[PET-MAD-S 1.6 (machine-learned potential)] orthorhombic W₃TaB₄ in No. 38, +1% biaxial strain parallel to (100): volume = 10.7 Å3/atom
[DFT-r2SCAN] orthorhombic CdBe₄S₂Se₃ in No. 44 (remark: doubtful): direction-averaged hole mass m_h (harmonic mean) = 0.575 m_e
[r2SCAN+rVV10] monoclinic Ag₄Au₅Pd in No. 10: near-Fermi-level density of states (DOS, window half-width ≈ 0.2 eV) = 0.290 states/eV per atom
[PET-OMAD-S (machine-learned potential)] hexagonal InBi₂ in No. 191, +0.8% uniaxial deformation along [1-100]: ΔE vs. the undeformed cell = 0.052 meV/atom, applied uniaxial stress (σ > 0 for tension) = 0.078 GPa
[DFT-PBEsol] tetragonal Ce₂Ir₃PdSi₄ in No. 115 (remark: without LO-TO splitting): ω_max(Γ) = 407 cm⁻¹
[TM] orthorhombic MnPd₂ in No. 62 (remark: doubtful: it includes the strain energy of another functional's geometry): formation energy per atom = -0.27 eV/atom
[DFT-r2SCAN] hexagonal LiAgC₂ in No. 187, -1.5% biaxial strain parallel to (0001): CBM effective mass = 0.32 m_e
[DFT-PBEsol] triclinic cupric tungstate, +2.4% biaxial strain parallel to (001): near-Fermi-level density of states (DOS, window half-width ≈ 0.4 eV) = 0.393 states/eV per atom, ΔE vs. the undeformed cell = 7.819 meV/atom, mean in-plane normal stress in the tension-positive convention = 4.799 GPa
[WC] tetragonal ScPt₂Cd in No. 123: formation energy per atom = -0.81 eV/atom
[DFT-r2SCAN] MgGa2GeN4 in Amm2: volume = 11.7 Å3/atom
[DFT-HSE06] orthorhombic Zn₇Cu in No. 69, -1.5% biaxial strain parallel to (010): volume = 14.4 Å3/atom
[HSEsol] cubic Pu₄SeS₃ in No. 221, +1.6% biaxial strain parallel to (001): calculated band gap E_g = 0.00 eV
[DFT-HSE06] Cu2AlGaSSe3 in P1: calculated band gap E_g = 1.99 eV
[DFT (LDA)] orthorhombic In₃B₃N₄As₂ in No. 38: near-Fermi-level density of states (DOS, window half-width ≈ 0.4 eV) = 0.182 states/eV per atom
[DFT-HSE06] Cd5Zn2Se2Te5 in R3m, +1.6% uniaxial strain along [0001]: calculated smallest valence-to-conduction band gap at the same k-point = 0.982 eV
[optB86b-vdW] tetragonal Mn₂GaAl in No. 123: magnetic moment per atom = 0.91 Bohr magnetons per atom
[DFT-r2SCAN] cubic CaNbS₃ in No. 221, constrained to the SrNbS₃ lattice: near-Fermi-level density of states (DOS, window half-width ≈ 0.2 eV) = 0.281 states/eV per atom
[MACE-MPA-0 (machine-learned potential)] monoclinic In₅P₂Bi₂Sb in No. 5: lowest Γ-point phonon frequency excluding acoustic modes (imaginary reported as negative) = 40.90 cm⁻¹
[DFT-r2SCAN] monoclinic Sr₂HgPBi in No. 11: formation energy per atom = -0.92 eV/atom
[DFT-HSE06] tetragonal MnGe₄S₅ in No. 79, FM spin arrangement: largest atomic spin magnetic moment = 4.506 μB
[LDA+SOC] tetragonal RuO₄ (ruthenium tetraoxide) in No. 121: calculated smallest valence-to-conduction band gap at the same k-point = 2.756 eV
[DFT-r2SCAN] tetragonal Mg₂Hg₃Te₅ in No. 119, -0.8% biaxial strain parallel to (001): volume = 34.6 Å3/atom
[DFT-PBEsol] Ni8N in Fm-3m, spins alternating (111) planes: volume = 10.0 Å3/atom
[DFT-HSE06] tetragonal Rb₂ZnCl₂Br₂ in No. 139: calculated smallest valence-to-conduction band gap at the same k-point = 4.385 eV
[OFR2] MoO2 in Fm-3m: magnetic moment per atom = 0.67 Bohr magnetons per atom
[SOGGA] orthorhombic Co₃Rh₃Pt₂ in No. 25: near-Fermi-level density of states (DOS, window half-width ≈ 0.2 eV) = 1.167 states/eV per atom, spin polarization near the Fermi level = -17.39 %, largest atomic spin magnetic moment = 1.964 μB
[PET-MAD-S 1.6 (machine-learned potential)] hcp copper in No. 194: compression modulus = 138 GPa; vs experimental value: Cu (Fm-3m): bulk modulus 140 GPa (cold-drawn)
[PET-OMat-S (machine-learned potential)] trigonal CoAgAl in No. 156 (remark: without LO-TO splitting): ω_max(Γ) = 340 cm⁻¹
[DFT-PBEsol] trigonal InGaP₂ in No. 156, -0.75% biaxial strain parallel to (0001): CBM effective mass = 0.09 m_e; vs experimental value: InGaP2 (alloy, F-43m): electron mass 0.092 m_e (film, optically detected cyclotron resonance)
[r2SCAN-L] orthorhombic In₂GaBN₄ in No. 38: volume = 11.9 Å3/atom
[evGW0@r2SCAN] monoclinic Ga₂PAs in No. 8, +1% biaxial strain parallel to (010): calculated band gap E_g = 2.00 eV; vs experimental value: unstrained GaP0.5As0.5 (alloy, F-43m): band gap 2.05 eV
[DFT-r2SCAN] cubic Mg₂GeO₄ (magnesium orthogermanate) in No. 227, external pressure of 7.5 GPa: CBM effective mass = 0.36 m_e